Computed values

Within PBEsol, Fe3Co3Zn2C2 in P4mm ((001) biaxial strain, ε∥ = +2%, ε⊥ = 0) is found to have a magnetic moment per atom of 0.53 μB/atom.
LiCrS2 in P-3m1 was studied in r2SCAN (remark: not the ground state), where its magnetic moment per atom equals 0.75 μB/atom.
Within PBEsol, Gd2SiMoO8 in I-4 (under biaxial strain of +1.5% in the (001) plane) is found to have a magnetic moment per atom of 1.17 μB/atom.
Within PBEsol, Ti2Hf2VN5 in I4mm is found to have a magnetic moment per atom of 0.03 μB/atom.
Within r2SCAN, Ba2RuNbO6 in P4/mmm is found to have a magnetic moment per atom of 0.12 μB/atom.
Within PBEsol, trirutile Ta2VO6 ((001)-layered antiferromagnetic order) is found to have a magnetic moment per atom of 0.00 μB/atom.
Within PBEsol, Nd2CuO4 in I4/mmm (uniaxially strained by +1.5% along [100]) is found to have a magnetic moment per atom of 0.81 μB/atom.
Bi2CoAlO6 in Pmm2 (under biaxial strain of -1.6% in the (001) plane) was studied in rev-vdW-DF2 (remark: not the ground state), where its magnetic moment per atom equals 0.40 μB/atom.
Within r²SCAN+rVV10, ilmenite-type SnMnO3 in R-3 (2.5 GPa) is found to have a magnetic moment per atom of 0.00 μB/atom.
Within LDA, VSn3S8 in P2/m (uniaxially strained by +0.75% along [100]) is found to have a magnetic moment per atom of 0.06 μB/atom.
Within PBEsol, TiFePt2Ni4 in Pmmm (cell parameters taken from MnFePt2Ni4) is found to have a magnetic moment per atom of 0.62 μB/atom.
Within LDA (VWN), VSSe in P-6m2 ((0001) biaxial strain, ε∥ = +2%, ε⊥ = 0) is found to have a magnetic moment per atom of 0.15 μB/atom.
MnFe2Ni9 in P4/mmm (-0.8% biaxial strain in the (001) plane) was studied in PBEsol, where its magnetic moment per atom equals 1.19 μB/atom.
Within PBEsol, Ti2Fe3Ga in P63/mmc (cell parameters taken from Zr2Fe3Ga) (remark: doubtful) is found to have a magnetic moment per atom of 0.58 μB/atom.
Fe4Co3Ni in P4/mmm was studied in PBE, where its magnetic moment per atom equals 2.11 μB/atom.
VZrS2Te2 in P-6m2 was studied in HSE06, where its magnetic moment per atom equals 0.18 μB/atom.
Within optB86b-vdW, Mn3Al in I4/mmm (-2% biaxial strain in the (001) plane) is found to have a magnetic moment per atom of 0.38 μB/atom.
Experiment gives FeCl2 (R-3m) a saturation moment per atom of 1.467 μB (single crystal, in a saturating field, 4.2 K, saturation magnetisation above the metamagnetic transition). 1T-FeCl2 in P-3m1 (started as C2/m) was studied in LDA (VWN), where its magnetic moment per atom equals 1.33 μB/atom.
In the lab, MnCo2Ge (Fm-3m) shows a saturation moment per atom of 1.278 μB (saturation magnetisation). Within PBEsol, MnCo2Ge in Fm-3m is found to have a magnetic moment per atom of 1.25 μB/atom.
Within PBE, V2Mo3Ge2Si in Ibam is found to have a magnetic moment per atom of 0.00 μB/atom.
Experiment gives SrRuO3 (orthorhombic distorted perovskite (GdFeO3 type), Pnma) a saturation moment per atom of 0.28 μB (high-field magnetization). cubic perovskite SrRuO3 was studied in LDA, where its magnetic moment per atom equals 0.18 μB/atom.
Experiment gives unstrained Mn0.5Cr0.5O2 (alloy, orthorhombically distorted rutile, CaCl2 type, Pnnm) a saturation moment per atom of 0.107 μB. Within PBE, CrMnO4 in Cmmm (uniaxially strained by +1.6% along [001]) is found to have a magnetic moment per atom of 0.16 μB/atom.
Sr2ZrRuO6 in I4/m was studied in LDA, where its magnetic moment per atom equals 0.20 μB/atom.
Within PBE, V2SSe3 in P3m1 (under biaxial strain of +1% in the (0001) plane) is found to have a magnetic moment per atom of 0.28 μB/atom.
Ni3O4 in Fd-3m was studied in AM05 (remark: doubtful), where its magnetic moment per atom equals 0.01 μB/atom.
Within PBEsol, a two-dimensional crystal of CuFeCl4 (isotropic in-plane strain of -0.5%) is found to have a magnetic moment per atom of 0.83 μB/atom.
Lu4Mn5Fe3 in P63/mmc was studied in PBE, where its magnetic moment per atom equals 0.46 μB/atom.
Within PBEsol, B2 MnPd in Pm-3m (under biaxial strain of +1.5% in the (001) plane) is found to have a magnetic moment per atom of 0.00 μB/atom.
Within PBE, NaCr4Bi12 in Immm is found to have a magnetic moment per atom of 0.00 μB/atom.
In experiments on MnRuAs (P-62m) at ambient pressure, the net moment is 1.32 μB/atom (from the saturation magnetisation). MnRuAs in P-62m (6 GPa) was studied in LDA, where its magnetic moment per atom equals 1.22 μB/atom.
NaLaRu2O6 in P4/mmm was studied in r2SCAN, where its magnetic moment per atom equals 0.40 μB/atom.
Experimentally, CoPt (tetragonal, P4/mmm) has a saturation moment per atom of 1.18 μB. Within SCAN, CoPt in Pm-3m is found to have a magnetic moment per atom of 1.23 μB/atom.